Computed values

## monoclinic BaZnFeF₇ [P2₁/c]
hybrid DFT (HSE06) results
calculated E_g^dir: 5.09 eV

## orthorhombic Sr₂ZnF₆ [Cmce]
hybrid DFT (HSE06) results
calculated E_g^dir: 7.30 eV
bandgap calculated with spin–orbit coupling (SOC): 7.25 eV

## orthorhombic Tl₅AgBr₂Cl₄ [Amm2]
r2SCAN+rVV10 results
calculated E_g^dir: 2.25 eV
bandgap calculated with spin–orbit coupling (SOC): 1.83 eV

## Ba2BePaS5 [P21]
hybrid DFT (HSE06) results
calculated E_g^dir: 1.58 eV

## tetragonal NaLaRhH₅ [P4/nmm]
DFT (r2SCAN) results
calculated E_g^dir: 0.46 eV

## rhombohedral UGeCl₆ [R3̄]
hybrid DFT (HSE06) results
calculated E_g^dir: 2.68 eV

## SrCaLaSbO6 [P-1]
hybrid DFT (HSE06) results
calculated E_g^dir: 5.70 eV
bandgap calculated with spin–orbit coupling (SOC): 5.35 eV
calculated spin-orbit-corrected direct band-gap energy: 5.70 eV

## monoclinic MgSn₂Se₄ [C2]
hybrid DFT (HSE06) results
calculated E_g^dir: 1.45 eV
bandgap calculated with spin–orbit coupling (SOC): 1.24 eV
calculated spin-orbit-corrected direct band-gap energy: 1.41 eV

## monoclinic Rb₂Tb₂NpS₆ [C2/m]
hybrid DFT (HSE06) results
remark: 4f levels left out
calculated E_g^dir: 2.97 eV

## monoclinic Na₃AmI₆ [C2]
r2SCAN+rVV10 results
calculated E_g^dir: 0.46 eV
bandgap calculated with spin–orbit coupling (SOC): 0.32 eV

## alpha-gallium(III) phosphate [P3₁21]
hybrid DFT (HSE06) results
calculated E_g^dir: 6.80 eV
bandgap calculated with spin–orbit coupling (SOC): 6.68 eV
experimental value: band gap 7.1 eV

## monoclinic NaAg₂InF₆ [P2₁/c]
hybrid DFT (HSE06) results
calculated E_g^dir: 3.72 eV
bandgap calculated with spin–orbit coupling (SOC): 3.53 eV

## hexagonal GdHTe [P6̄m2]
DFT (r2SCAN) results
calculated E_g^dir: 2.06 eV
bandgap calculated with spin–orbit coupling (SOC): 1.86 eV

## Ba3GaSe4Cl [Pnma]
hybrid DFT (HSE06) results
calculated E_g^dir: 3.70 eV
bandgap calculated with spin–orbit coupling (SOC): 3.63 eV

## monoclinic AgCd₂GaSe₂S₂ [Pm]
hybrid DFT (HSE06) results
calculated E_g^dir: 0.18 eV
bandgap calculated with spin–orbit coupling (SOC): 0.18 eV
calculated spin-orbit-corrected direct band-gap energy: 0.18 eV

## monoclinic Lu(OH)₂Br [P2₁/m]
hybrid DFT (HSE06) results
calculated E_g^dir: 5.37 eV
bandgap calculated with spin–orbit coupling (SOC): 5.20 eV
calculated spin-orbit-corrected direct band-gap energy: 5.20 eV